With HSE06@PBE, we obtain for monoclinic CdSn2GeO4 (space group No. 8) a computed smallest direct gap of 1.284 eV.

With PBE, we obtain for monoclinic Al4N3P (space group No. 6) (+1% biaxial strain in the (001) plane) a lattice constant a of 5.380 Å, a lattice constant b of 3.332 Å, a lattice constant c of 5.751 Å, a density of 2.914 g/cm³, a mean distance to the nearest neighbour of 1.968 Å and a shortest distance from N to its first shell of neighbours of 1.874 Å.

Calculations on Zr2V3N5 (space group R-3m) with CHGNet 0.3.0 (machine-learned potential) yield a volume of 10.2 Å³/atom.

With PBEsol+D3, we obtain for monoclinic In3Al3P2As4 (space group No. 8) (-0.8% biaxial strain in the (010) plane) a mean electron effective mass of 0.08 m_e.

With PBEsol, we obtain for monoclinic HfSnS3O (space group No. 8) a computed band gap of 0.17 eV.

With PBEsol, we obtain for monoclinic Pt2Pd2GeSi3 (space group No. 6) a lattice constant a of 5.600 Å, a lattice constant b of 3.577 Å, a lattice constant c of 6.010 Å, a density of 10.48 g/cm³, a mean distance to the nearest neighbour of 2.432 Å and a β of the conventional cell of 90.12 °.

In experiments on unstrained CdSe (P63mc), the volume is 28.05 Å³/atom (diffraction). Calculations on wurtzite CdSe (space group No. 186) (+2% uniaxial strain along [0001]) with PET-OMat-S (machine-learned potential) yield a volume of 30.2 Å³/atom.

With rSCAN, we obtain for tetragonal Sr2MgGe2O7 (space group No. 113) (-0.5% uniaxial strain along [001]) (remark: doubtful) a hole mass (harmonic mean over directions) of 6.189 m_e.

Measurements on BaTiO3 (Amm2) find a volume of 12.85 Å³/atom (diffraction). Calculations on orthorhombic BaTiO3 (space group No. 38) with rigid-ion Morse (force field) (remark: doubtful) yield a volume of 12.8 Å³/atom.

With PBEsol, we obtain for tetragonal HfZrGe2O8 (space group No. 89) (+2.4% biaxial strain in the (001) plane, other dimensions held) a mean in-plane stress, positive in tension of 11.72 GPa.

With GW (G₀W₀@PBE), we obtain for orthorhombic InGaTe2 (space group No. 23) (remark: doubtful: the step to a band edge, which was taken from another method's bands, may not hold here) a computed band gap of 0.45 eV.

Calculations on hexagonal ZrMoN2 (space group No. 187) with MACE-MPA-0 (machine-learned potential) yield a volume of 11.2 Å³/atom.

With PBEsol, we obtain for InAl (space group R-3m) (at 4 GPa) a change in volume of -5.960 %.

When Ba2TiZrO6 (alloy, Pm-3m) is measured, the band gap is 3.3 eV (diffuse reflectance). With PBE, we obtain for cubic Ba2TiZrO6 (space group No. 225) a computed band gap of 2.31 eV.

With PBE, we obtain for rhombohedral Ge9C (space group No. 160) a density of states within about 0.2 eV of the Fermi level of 0.081 states/eV per atom, a shear modulus (Hill average) of 46.21 GPa, a Young's modulus (Hill average) of 112.4 GPa, an elastic constant C11 of 127.3 GPa, an elastic constant C12 of 39.74 GPa and an elastic constant C13 of 26.60 GPa.

With r2SCAN, we obtain for a nanosheet of As an electron affinity of 3.74 eV.

Calculations on AuNiBi2 (space group P-3m1) (on the lattice of PdNiBi2) with RPBE yield a density of states within about 0.2 eV of the Fermi level of 0.422 states/eV per atom and a mean Fermi velocity of 6.912 10⁵ m/s.

Calculations on orthorhombic Ba2Sc2CoO6 (space group No. 69) with r2SCAN yield a net magnetic moment of 0.23 μB/atom.

With r2SCAN, we obtain for a nanosheet of Pb5SnO6 (remark: doubtful) an electron affinity of 1.66 eV.

Calculations on tetragonal Al2Cu (space group No. 123) with PET-OMat-S (machine-learned potential) (remark: without LO-TO splitting) yield a highest zone-center phonon frequency of 346 cm-1.

Calculations on orthorhombic Rb2SrSnIBr5 (space group No. 47) with LAK yield a computed band gap of 1.57 eV.

Calculations on rhombohedral Na3SI (space group No. 160) with r2SCAN+D3(BJ) yield a volume of 28.3 Å³/atom.

With PBE+U, we obtain for orthorhombic RbFeTa2O7 (space group No. 26) a largest spin moment on one atom of 4.250 μB.

Calculations on Zr3GeO8 (space group P-4m2) with MACE-MPA-0+D3(BJ) (machine-learned potential) yield a formation energy of -3.01 eV/atom.

With PBE+U, we obtain for tetragonal BaMn2B2O6 (space group No. 140) a largest spin moment on one atom of 4.600 μB.

Calculations on hexagonal RuMoCN (space group No. 186) with WC (remark: doubtful: it includes the strain energy of another functional's geometry) yield a formation energy of 0.15 eV/atom.

Calculations on LiCaSn2 (space group F-43m) with PBEsol yield a density of 4.657 g/cm³, a mean distance to the nearest neighbour of 3.205 Å, a lattice constant a of 7.403 Å and a mean distance from the Sn site to its 8 nearest neighbours of 3.205 Å.

Calculations on orthorhombic GaAl2N3 (space group No. 36) (-2.4% biaxial strain in the (001) plane, other dimensions held) with PBEsol yield a lowest optical phonon at the zone centre (negative if imaginary) of 130.6 cm⁻¹ and a mean electronic relative permittivity of 4.853.

With AM05, we obtain for hexagonal CoTe (space group No. 194) (remark: doubtful) a density of states within about 0.2 eV of the Fermi level of 0.933 states/eV per atom and a mean Fermi velocity of 3.023 10⁵ m/s.

Calculations on orthorhombic MgZnSnO4 (space group No. 74) with PBEsol yield a computed band gap of 0.87 eV.

Calculations on monoclinic SiGe5N8 (space group No. 6) (+1.5% biaxial strain in the (001) plane) with PBEsol (remark: doubtful) yield a hole mass (harmonic mean over directions) of 1.460 m_e.

In experiments on Nb2C (phase not stated), the formation enthalpy is -45.4 kcal/mol, or -0.656 eV/atom (298 K). With PBE, we obtain for Nb2C (space group Pbcn) a formation energy of -0.56 eV/atom.